First-principles data

Ca2Pd6Sb(20-25) slab (R-3m); r2SCAN meta-GGA; E_vac − EF: 3.99 eV
Ca2PbN2 (P42/mbc), (110) surface; r2SCAN meta-GGA; E_vac − EF: 3.33 eV
HgCdTeS (R3m), carriers: electrons; HSE06 hybrid DFT; smallest principal electron effective mass (HSE06, no spin-orbit coupling): 0.06 m0; largest principal electron effective mass (HSE06, no spin-orbit coupling): 0.11 m0; assured m*_DOS,e (HSE06, no SOC): 0.07 m0; HSE06 electron complexity factor without spin-orbit coupling: 0.90; assured Nv*K* for electrons (HSE06 w/o SOC): 0.90; minimum vertical separation between the two lowest conduction bands near the CBM (HSE06 without SOC): 1.86 eV
Li4Ba3Bi4 (Immm); r2SCAN+rVV10; V/N: 30.1 Å3/atom
TaNi2Al5(114) slab (I4/mmm), NM calculation; r2SCAN meta-GGA; E_vac − EF: 4.65 eV
Ag2S2O7 (P-1); HSE06 hybrid DFT; calculated band gap: 4.49 eV
cubic Laves phase ZrW2; r2SCAN+rVV10; V/N: 18.4 Å3/atom; vs experiment: volume = 18.51 Å³/atom (diffraction)
PdV2O6 (C2/c), neutral O vacancy, O-rich; r2SCANh; E_form: 3.50 eV
CaNi4Ga2 (P4_2/mnm); r2SCAN meta-GGA; V/N: 14.0 Å3/atom
LaAg(CO3)2 (C2/c); HSE06 hybrid DFT; formation energy: -1.90 eV atom⁻¹
rhombohedral MoB2(10-14) slab; r2SCAN+rVV10; surface energy per unit area: 2.73 J/m^2
In31RuO32 (I4mm); HSE06 hybrid DFT; calculated band gap: 1.22 eV